r2SCAN gives Y3CoO6 (Cmc21) a largest atomic moment of 2.71 μB, a magnetisation of 0.35 T and a lead of parallel spins over the best other order of 1 meV per magnetic atom.

r2SCAN predicts that LiGa(PO4)F (P-1) has a formation energy of -2.53 eV per atom.

r2SCAN gives SrZn11 (I41/amd) a volume of 15.9 Å³ per atom. As measured, SrZn11 (I41/amd) has a volume of 16.61 Å³/atom (298 K, diffraction).

r²SCAN+rVV10 predicts that La9As5O5 (P4/n) has a volume of 24.5 Å³ per atom.

r2SCAN gives CaGaO(BO3) (Ccc2) a density of 3.26 g/cm³, an energy above competing phases of 10 meV/atom and a cohesive energy of 5.92 eV/atom.

r2SCAN predicts that GdZrNi2As2 (P63/mmc) has an elongation of the equilibrium shape of 1, a flatness of the equilibrium shape of 1.12, a mean surface energy of the equilibrium shape of 1.518 J/m², a formation energy of a 5 nm particle of -0.902 eV per atom and a sphericity of the equilibrium shape of 0.93.

r2SCAN predicts that a neutral vacancy on the N sublattice in ZnHf6N4 (Cmcm) has a change of the net moment by a vacancy of 0.00 μB.

r²SCAN+U predicts that a neutral Mn vacancy in Mn3OF5 (C2/m) (Mn-rich) has a formation energy of 4.59 eV.

HSE06 predicts that Ca4MgAl2Si3O14 (P1) has a computed band gap of 6.05 eV.

r2SCAN gives OsZn8Ge7As12P4 (P1) a net magnetic moment of 0.00 μB per atom.

r2SCAN predicts that Ba3Cu4Sb4(311) (C2/m) has a surface energy of 0.55 J/m².

r2SCAN predicts that Nb3Pd(112) (Cmmm) has a surface energy of 2.20 J/m².

r²SCAN+rVV10 predicts that NaAcS2 (I41/amd) has a computed least direct gap of 3.12 eV.

r²SCAN+rVV10 gives CaSb2Te4 (R-3m) a computed least direct gap of 0.67 eV.

r2SCAN predicts that Fe2Co3Al (P-3m1) has a mean surface energy of the equilibrium shape of 2.728 J/m², a flatness of the equilibrium shape of 1.01, an elongation of the equilibrium shape of 1, a sphericity of the equilibrium shape of 0.95 and a formation energy of a 5 nm particle of -0.095 eV per atom.

r²SCAN+rVV10 predicts that In2TeO6 (P321) has a bulk modulus of 170 GPa.

r2SCAN predicts that YHf2N3(01-14) (P-3m1) has an adsorption energy of H by r2SCAN of -0.66 eV, an adsorption energy of N by r2SCAN of 0.02 eV and an adsorption energy of H less that of N by r2SCAN of -0.679 eV.

r2SCAN gives La3GdO6 (Ia-3) a computed band gap of 3.38 eV.

r²SCAN+rVV10 predicts that Sr2Ti2O5Cl2 (I4/mmm) has a net magnetic moment of 0.00 μB per atom.

the study of adsorption in HSE06+D4 (starting from r²SCAN's structures) predicts that Ag2CdGeSeS3(010) (Cm) has an adsorption energy of CO by HSE06+D4 of -0.44 eV.

r2SCAN predicts that CsCl-type IrAl has a volume of 13.4 Å³ per atom.

r2SCAN predicts that Y5Pb4 (Cmce) has a formation energy of -0.76 eV per atom. In the lab, Y5Pb4 (Pnma) shows a formation enthalpy of -542.3 kJ/mol (direct isoperibol calorimetry).

r²SCAN+rVV10 gives ordered Sc1.5Al0.5N(0001) (P63/mmc) a surface energy of 1.99 J/m².

r2SCAN gives NbW7 (P4/mmm) a bulk modulus of 300 GPa.